(100) orthorhombic BrSbSr surface (Fdd2, #43), film thickness 3.7 Å
functional: PBE0@PBE
remark: doubtful: the cells may differ in a second way, such as a distortion that only some of them made, so their differences needn't come from the stated change
conduction band minimum below the vacuum level: 2.36 eV

(110) chalcopyrite copper gallium diselenide surface (I-42d, #122), film thickness 8.0 Å
functional: HSE06+D3(BJ)
conduction band minimum below the vacuum level: 3.88 eV
measured: CuGaSe2 (I-42d): electron affinity 4 eV

low quartz (silica), (0001)-oriented surface, film thickness 9.1 Å
functional: HSE06@PBE
conduction band minimum below the vacuum level: 4.11 eV
measured: SiO2 (amorphous): electron affinity 0.9 eV (300 K, approximate)

ZnPS3 (C2/m), sheet, 1 layer
functional: DFT-LDA
conduction band minimum below the vacuum level: 4.13 eV

Mo2S3Se, sheet
functional: DFT (PBEsol)
remark: doubtful
conduction band minimum below the vacuum level: 4.27 eV

VCrP2Se8 (C2), sheet, 2 layers
functional: r2SCAN+rVV10
conduction band minimum below the vacuum level: 5.01 eV

(11-20) trigonal gallium aluminum nitride Ga3AlN4 surface (P3m1, #156), film thickness 4.8 Å
functional: WC
conduction band minimum below the vacuum level: 4.21 eV

(11-20) hexagonal zinc sulfide surface, film thickness 7.7 Å
functional: DFT (PBEsol)
conduction band minimum below the vacuum level: 3.69 eV
measured: ZnS (zincblende, F-43m): electron affinity 3.9 eV

(11-20) trigonal As2Ga3InSb2 surface (P3m1, #156), film thickness 10.7 Å
functional: r2SCAN+D3(BJ)
conduction band minimum below the vacuum level: 4.01 eV

(110) cubic sodium lithium selenide NaLiSe surface (F-43m, #216), film thickness 4.6 Å
functional: DFT-LDA
remark: doubtful: the cells may differ in a second way, such as a distortion that only some of them made, so their differences needn't come from the stated change
conduction band minimum below the vacuum level: 1.72 eV

rhombohedral BiGeSbTe4 (R3m, #160), two-dimensional crystal, 2-layer
functional: DFT (PBE)
remark: doubtful
conduction band minimum below the vacuum level: 5.05 eV

Zr8N8Cl6IBr, sheet
functional: DFT (PBEsol)
remark: doubtful
conduction band minimum below the vacuum level: 4.75 eV

Mo2S2SeTe (Cm), sheet, 2 layers
functional: HSE06@PBE
remark: doubtful
conduction band minimum below the vacuum level: 3.09 eV

zabuyelite (lithium carbonate) (C2/c, #15), (001)-oriented surface, film thickness 11.5 Å
functional: DFT (PBEsol)
conduction band minimum below the vacuum level: 0.81 eV

monoclinic hafnium zirconium selenide HfZrSe4 (P2/c, #13), two-dimensional crystal, 2-layer
functional: HSE06@PBE
conduction band minimum below the vacuum level: 4.70 eV

orthorhombic indium(I) iodide (InI) (Cmcm, #63), (001)-oriented surface, film thickness 7.0 Å
functional: DFT (PBE)
conduction band minimum below the vacuum level: 3.31 eV

α-tin selenide, two-dimensional crystal, 1-layer-thick film
functional: DFT (PBEsol)
conduction band minimum below the vacuum level: 3.52 eV
measured: SnSe (orthorhombic (GeS-type, Pnma)): electron affinity 4.03 eV ((100) face, photoemission plus optical absorption)

(010) monoclinic Ge2Sb2Se5 surface (Cm, #8), film thickness 8.4 Å
functional: DFT (PBE)
conduction band minimum below the vacuum level: 4.32 eV

(010) baddeleyite-type hafnium oxide surface, film thickness 10.4 Å
functional: DFT (PBE)
remark: doubtful: the cell's symmetry or starting geometry may have kept it from a lower structure
conduction band minimum below the vacuum level: 1.97 eV
measured: HfO2 (phase not stated): electron affinity 2.5 eV

Cu2InAlO4 (P-3m1), (10-10) surface, 8.0 Å film
functional: DFT (PBEsol)
conduction band minimum below the vacuum level: 4.46 eV

(110) cubic aluminum nitride surface (F-43m, #216), film thickness 7.7 Å
functional: DFT (PBEsol)
conduction band minimum below the vacuum level: 3.21 eV
measured: AlN (P63mc): electron affinity 1.9 eV

rhombohedral SSeW (R3m, #160), two-dimensional crystal, 2-layer
functional: HSE06@PBE
remark: doubtful
conduction band minimum below the vacuum level: 2.97 eV

GaAl2P2As (Imm2), (010) surface, 5.9 Å film
functional: r2SCAN+D3(BJ)
conduction band minimum below the vacuum level: 5.00 eV

rhombohedral scandium chloride (ScCl3) (R-3, #148), two-dimensional crystal, 3-layer
functional: vdW-DF-C09
conduction band minimum below the vacuum level: 4.23 eV